First-principles data

Sc$_4$V$_{23}$FeGe$_{24}$ [C2] was studied in DFT (r2SCAN) (remark: the magnetic order is undecided), where its highest magnetic moment on any atom equals 2.63 μB, its net magnetization equals 0.04 T, its magnitude of the spin polarization at the Fermi level equals 20 % and its FM stabilisation energy against the most favourable competing order equals 1 meV per magnetic atom.

MnCo3 [Pm-3m] was studied in DFT (r2SCAN), where its highest magnetic moment on any atom equals 3.49 μB, its net magnetization equals 2.24 T, its magnitude of the spin polarization at the Fermi level equals 61 % and its FM stabilisation energy against the most favourable competing order equals 95 meV per magnetic atom. Measurements on Co0.75Mn0.25 (alloy, Fm-3m) find an ordered moment of 0.6 μB (for Co, average moment) and a saturation moment per atom of 0.5 μB (magnetisation).

Sr$_7$Mg$_{16}$VO$_{24}$ [P1] was studied in PBE0 (remark: the magnetic order is undecided), where its highest magnetic moment on any atom equals 2.13 μB and its net magnetization equals 0.06 T.

Within r2SCAN+rVV10, Sc$_3$BiO [Pm$\bar{3}$m] (remark: the magnetic order is undecided) is found to have a highest magnetic moment on any atom of 0.31 μB, a net magnetization of 0.27 T, a magnitude of the spin polarization at the Fermi level of 28 % and a FM stabilisation energy against the most favourable competing order of 3 meV per magnetic atom.

Na$_3$Fe$_5$O$_9$ [C2/c] was studied in hybrid DFT (HSE06), where its highest magnetic moment on any atom equals 4.02 μB, its net magnetization equals 0.00 T and its FM stabilisation energy against the most favourable competing order equals -242 meV per magnetic atom.

LiVSiO$_4$ [Pnma] was studied in r2SCAN+U (remark: the magnetic order is undecided), where its highest magnetic moment on any atom equals 1.56 μB, its net magnetization equals 0.34 T and its FM stabilisation energy against the most favourable competing order equals 0.0 meV per magnetic atom.

Ca$_6$Al$_2$O [C2/m] was studied in r2SCAN+rVV10 (remark: the magnetic order is undecided), where its highest magnetic moment on any atom equals 0.03 μB, its net magnetization equals 0.05 T and its magnitude of the spin polarization at the Fermi level equals 2 %.

SrFe2O(PO4)2 [Pnma] was studied in r2SCAN+U, where its highest magnetic moment on any atom equals 4.03 μB, its net magnetization equals 0.00 T and its FM stabilisation energy against the most favourable competing order equals -83 meV per magnetic atom.